First-principles data

Q: What does DFT (PBEsol) give for Hf2O3 (space group C2/m)?
A: The DOS near EF (about ±0.2 eV) is 0.361 states/eV per atom, the VRH shear modulus G is 75.81 GPa, the Hill-averaged Young's modulus is 195.6 GPa, the Poisson's ratio (Hill) is 0.290, the longitudinal wave velocity of the polycrystalline aggregate is 4.905 km s⁻¹ and the transverse sound velocity vt of the polycrystalline aggregate is 2.667 km s⁻¹.

Q: What does DFT (PBEsol) give for B2 AlRe (in the MnAl lattice)?
A: The DOS near EF (about ±0.2 eV) is 0.864 states/eV per atom and the mean Fermi speed is 6.674 10⁵ m/s.

Q: What does r2SCAN meta-GGA give for UNa2O4 (space group Pbam) (applied [100]–[010] shear of +3%)?
A: The average nearest-neighbour interatomic distance is 2.118 Å, the shortest center-to-vertex distance in the U coordination polyhedron is 1.912 Å and the first-shell U bond distance (max.) is 1.925 Å.

Q: What does DFT (PBEsol) give for RhCuAl2 (space group P4/mmm) (remark: without LO-TO splitting)?
A: The top zone-centre optical mode is 370 cm^-1.

Task: estimate the r2SCAN meta-GGA result for Pt5PdCo6 (space group Immm).
Answer: mean atomic volume 13.3 A^3/atom

Q: What does HSE06 hybrid DFT give for YBi2Cu3O6 (space group C2/m)?
A: The calculated E_gap is 2.82 eV.

Task: estimate the DFT (PBEsol) result for La2Ir4GePb3 (space group P-4m2).
Answer: calculated E_gap 0.00 eV

Q: What does DFT-LDA give for WNbO4 (space group Cmmm)?
A: The DOS near EF (about ±0.2 eV) is 0.484 states/eV per atom.

Q: What does SevenNet-l3i5 (machine-learned potential) give for ordered Mg0.5Hg0.5S (space group P3m1) (external pressure of 2 GPa)?
A: The mean atomic volume is 24.2 A^3/atom.

Task: estimate the TM result for Ga3InP2Sb2 (space group Cc) (remark: doubtful: the gap is so narrow that the bands may be crossed or inverted).
Answer: calculated E_gap 0.08 eV

When TeO2 (alpha-TeO2 (paratellurite), P41212) is measured, the smallest direct gap is 3.79 eV (powder, diffuse reflectance spectroscopy).
Task: estimate the optB88-vdW result for γ-TeO2 (space group P212121).
Answer: calculated smallest valence-to-conduction band gap at the same k-point 3.352 eV

Q: What does DFT (PBEsol) give for CuTa (space group Cmcm)?
A: The mean atomic volume is 14.5 A^3/atom.

Q: What does DFT-LDA give for PtSnTi2S8 (space group P2/m) (ε_biax = +1% in the (001) plane)?
A: The DOS near EF (about ±0.4 eV) is 0.268 states/eV per atom.

Task: estimate the DFT (PBEsol) result for Pd2PtFeMn2 (space group P4mm) (+1.5% uniaxial deformation along [110]) (remark: not the ground state).
Answer: net magnetic moment μ 2.00 Bohr magnetons per atom

In experiments on BaFBr (P4/nmm), the optical gap is 7.6 eV (excitation spectrum threshold).
Q: What does HSE06 hybrid DFT give for PbFCl-type BaFBr?
A: The calculated E_gap is 6.05 eV.

Q: What does DFT (PBEsol) give for Na2BaSiS3Se (space group P1) (remark: doubtful: it relaxed to a cell whose proportions differ from the given one's by over 8%)?
A: The mean atomic volume is 24.2 A^3/atom.